Simulation summary

Task: estimate the MS1 result for Ti2Sn in P63/mmc (remark: doubtful: the average over energy may be far from the value at the Fermi level itself, and can even change the other way).
Answer: electronic density of states near the Fermi level (within about 0.2 eV) 0.487 states/eV per atom

Q: What does HLE17 give for rock-salt calcia (biaxially strained by -3.6% in the (110) plane, cell otherwise fixed) (remark: doubtful)?
A: The electron band mass is 0.63 mₑ.
When unstrained CaO (phase not stated) is measured, the electron mass is 0.5 m_e (700 K, Hall mobility).

Q: What does PBEsol+DMFT give for iron(II) pyrophosphate in C2/m (+1% strain along the [010] axis, no transverse cell relaxation)?
A: The largest long-lived d-shell local moment in the paramagnetic state is 3.878 Bohr magnetons and the largest instantaneous d-electron local moment is 3.894 Bohr magnetons.

Task: estimate the WC result for CdHg3S2TeSe in Imm2 (Imm2 chemical order, 100% hetero-pairs) (remark: doubtful: it includes the strain energy of another functional's geometry).
Answer: ΔEf -0.33 eV per atom

Q: What does DFT-r2SCAN give for ScPt2Ag in P4/mmm?
A: The electronic density of states near the Fermi level (within about 0.2 eV) is 0.164 states/eV per atom, the Fermi velocity averaged over the Fermi surface is 5.658 10⁵ m/s, the G_VRH is 74.47 GPa, the isotropic Young's modulus in the Voigt–Reuss–Hill (VRH) scheme is 195.8 GPa, the elastic modulus C11 is 246.1 GPa and the elastic modulus C12 is 132.9 GPa.

Task: estimate the DFT-PBEsol result for NpCuSbO in P4/nmm (+1.8% shear strain between [110] and [001]).
Answer: ⟨dNN⟩ 2.429 Å, minimum distance from Cu to its nearest neighbors 2.573 Å and longest Cu–X distance (X = first-shell neighbor) 2.855 Å

Task: estimate the DFT-r2SCAN result for Ba4Zr3TiO12 in P4/mmm (at 2 GPa).
Answer: electron band mass 0.77 mₑ

Q: What does DFT-PBEsol give for KNa2P in R3m?
A: The elastic modulus C44 is 4.84 GPa, the VRH Poisson's ratio is 0.245, the longitudinal acoustic velocity (polycrystalline average) is 4.184 km/s, the polycrystalline transverse sound velocity is 2.431 km/s and the ΘD (elastic) is 259.3 K.

Q: What does AM05 give for InGa2Al3As6 in P3m1?
A: The computed Eg is 0.30 eV.

Task: estimate the r2SCAN+rVV10 result for NaCl-type tin(II) selenide.
Answer: G_VRH 32.93 GPa, isotropic Young's modulus in the Voigt–Reuss–Hill (VRH) scheme 82.50 GPa, energy per atom referenced to the Pnma structure 35.00 meV/atom, VRH Poisson's ratio 0.253, longitudinal acoustic velocity (polycrystalline average) 4.038 km/s and polycrystalline transverse sound velocity 2.322 km/s
In the lab, SnSe (Pnma) shows a shear modulus of 9.7 GPa (ultrasonic pulse echo), a Young's modulus of 26.4 GPa (ultrasonic pulse echo), a Poisson's ratio of 0.37 (ultrasonic pulse echo), a longitudinal speed of sound of 2730 m/s, or 2.73 km/s (ultrasonic pulse echo) and a transverse speed of sound of 1250 m/s (ultrasonic pulse echo).

Task: estimate the DFT-PBEsol result for Sc4C3P in R-3m (remark: without LO-TO splitting).
Answer: highest Γ-point phonon frequency 532 cm-1

Q: What does r2SCAN+SOC give for Ni2CoAl3 in P3m1?
A: The electronic density of states near the Fermi level (within about 0.2 eV) is 0.592 states/eV per atom, the largest local magnetic moment (spin contribution) is 1.672 Bohr magnetons and the largest single-atom μ_orb (magnitude) is 0.075 Bohr magnetons.

Q: What does DFT-PBEsol give for Sn7Te in Fm-3m (remark: without LO-TO splitting)?
A: The highest Γ-point phonon frequency is 98 cm-1.

Q: What does PET-OMat-S (machine-learned potential) give for Nb4LiAlC2 in P-6m2?
A: The min. optical phonon freq. at Γ (imag. as negative) is 56.80 cm-1.

Q: What does DFT-HSE06 give for platinum dinitride in Pa-3 (-0.5% isotropic strain within the (111) plane)?
A: The a-axis lattice constant is 4.774 Å, the ρ is 13.62 g/cm³, the ⟨dNN⟩ is 1.629 Å, the minimum distance from N to its nearest neighbors is 1.413 Å, the longest N–X distance (X = first-shell neighbor) is 1.415 Å and the lattice strain perpendicular to the (111) planes is 0.429 %.
Measurements on unstrained PtN2 (Pa-3) find a = 4.804 Å (synchrotron X-ray diffraction).

Task: estimate the vdW-DF-cx result for CsBrF2 in R-3m.
Answer: electron band mass 1.36 mₑ